Crystal; Space group; Case; experimental value; Method; Remark; Result
Sc4C3; R-3m; -; Sc4C3 (I-43d): bulk modulus 157 GPa; DFT (PBEsol); -; bulk modulus B0 123 GPa
hcp yttrium; P6_3/mmc; under 2 GPa; "Y (P63/mmc) at ambient pressure: longitudinal speed of sound 4.1 km/s (293 K), transverse speed of sound 2.52 km/s; Y (hcp, P63/mmc) at ambient pressure: C44 24.31 GPa (single crystal, 300 K), Poisson's ratio 0.265; Y (hexagonal, P63/mmc) at ambient pressure: C33 76.9 GPa (single crystal, 298 K, adiabatic); Y (α, P63/mmc) at ambient pressure: C13 20 GPa (single crystal)"; DFT (PBEsol); -; "single-crystal elastic constant C13 29.94 GPa; single-crystal elastic constant C33 92.57 GPa; single-crystal elastic constant C44 25.97 GPa; Poisson's ratio (Voigt–Reuss–Hill average) 0.261; longitudinal wave speed cL in a polycrystal 4.101 km s⁻¹; vt (polycrystal) 2.331 km s⁻¹"
ordered ZnS0.5Te0.5; P3m1; (0001)-plane biaxial strain: -3%; -; DFT (PBEsol); -; "G_VRH 26.81 GPa; Hill-averaged Young's modulus 71.57 GPa; single-crystal elastic constant C11 112.3 GPa; single-crystal elastic constant C12 56.61 GPa; single-crystal elastic constant C13 43.67 GPa; single-crystal elastic constant C33 138.1 GPa"
rhombohedral antimony; R-3m; under 1 GPa; -; PBEsol+D3; doubtful; DOS near EF (about ±0.2 eV) 0.096 states/eV per atom
dibarium nitride; R-3m; -; volume 35.03 Å³/atom (293 K, diffraction); DFT (r2SCAN); -; volume per atom 35.6 Å³/atom
CaLi; Pm-3m; -; -; DFT (r2SCAN); -; bulk modulus B0 17 GPa
GaF3; R-3c; -; volume 11.77 Å³/atom (293 K, diffraction); DFT (PBEsol); -; volume per atom 11.8 Å³/atom
zinc(II) selenide; -; -; formation enthalpy -160 kJ/mol (298 K, thermochemical tables); DFT (PBEsol); -; formation energy from the elements -0.66 eV/atom
Pt2Al3; P-3m1; uniaxial strain ∥ [0001]: -0.5%; -; MEAM (force field); -; "ΔE vs. the undeformed cell 0.309 meV/atom; applied uniaxial stress (σ > 0 for tension) -1.244 GPa"
CuAu-ordered In0.5Ga0.5P; P-4m2; (001)-plane biaxial strain: +1%; -; rSCAN; -; "directionally averaged hole effective mass (harmonic mean) 0.194 m₀; ΔE vs. the undeformed cell 1.721 meV/atom; mean biaxial stress (tension positive) 1.161 GPa"
magnesite (magnesium carbonate); -; under 6 GPa; MgCO3 (magnesite, R-3c) at ambient pressure: thermal conductivity 5.83 W/(m K) (polycrystal, 298 K), thermal conductivity 5.83 W/(m K); DFT (PBEsol); -; "softest optical mode frequency at q = 0 (negative if unstable) 222.7 cm^-1; orientation-averaged phonon thermal conductivity at 300 K 20.40 W/(m K); κL perpendicular to c at 300 K 20.29 W/(m K); lattice thermal conductivity parallel to c (300 K) 20.62 W/(m K); average κL at 300 K (isotopically pure) 20.79 W/(m K)"
aluminum; -; uniaxial strain ∥ [001]: +1%; unstrained Al (Fm-3m): volume 16.60 Å³/atom (diffraction); DFT (PBEsol); -; volume per atom 16.2 Å³/atom
CaCu5; P6/mmm; -; -; PW91; -; DOS near EF (about ±0.2 eV) 0.415 states/eV per atom
ordered LiAl0.5Ga0.5Te2; I-4; -; -; DFT (r2SCAN); doubtful: it includes the strain energy of another functional's geometry; mixing enthalpy with respect to I-42d LiGaTe2 and I-42d LiAlTe2 0.666 meV/atom
CdIrSi3; I4mm; -; -; DFT (PBEsol); -; volume per atom 16.2 Å³/atom
MgAuSn; P6_3mc; -; -; SevenNet-0 (machine-learned potential); -; formation energy from the elements -0.39 eV/atom
ordered ScSe0.75S0.25; Pm-3m; -; -; optB88-vdW; doubtful: it includes the strain energy of another functional's geometry; mixing enthalpy with respect to Fm-3m ScS and Fm-3m ScSe 23.51 meV/atom
Mo2Al3; I4/mmm; -; -; DFT (PBEsol); -; volume per atom 15.1 Å³/atom
bct indium; -; +1.5% shear, axes [001] and [100]; unstrained In (I4/mmm): electron–phonon coupling constant 0.805 (tunnelling); DFT (PBEsol); -; "electron-phonon mass enhancement parameter λ 0.914; average distance an electron travels between collisions at 300 K 9.599 nm"
rock-salt barium selenide; -; under 2 GPa; BaSe (Fm-3m) at ambient pressure: band gap 3.7 eV; GW (G0W0 from PBE); -; calculated bandgap energy 2.99 eV
3R-calcium disilicide; R-3m; -; resistivity 33.2 μΩ cm (3-layer polytype, polycrystal, 273 K); DFT (PBEsol); -; "basal-plane ρe-ph at 300 K 40.08 μΩ·cm; phonon contribution to the c-axis resistivity at 300 K 27.68 μΩ·cm; average distance an electron travels between collisions at 300 K 13.28 nm"
LaCu2; P6/mmm; uniaxial strain ∥ [0001]: +0.8%; unstrained LaCu2 (P6/mmm): a = 4.345, c = 3.819 Å (diffraction); DFT (PBEsol); -; "length of lattice vector a 4.264 Å; c-axis lattice parameter 3.780 Å; mass density 7.421 g/cm³; mean NN distance 2.676 Å; minimum first-shell coordination distance d_min of Cu 2.462 Å; longest Cu–neighbour distance in the first coordination sphere 2.462 Å"
aluminum nitride; -; under 20 GPa; AlN (P63mc) at ambient pressure: volume 10.43 Å³/atom (diffraction); PET-OMAD-S+D3(BJ) (machine-learned potential); -; volume per atom 9.5 Å³/atom
Y2LuB6; R-3m; -; -; DFT (PBEsol); -; "vt (polycrystal) 4.997 km s⁻¹; elastic-constant Debye temperature TD 722.6 K"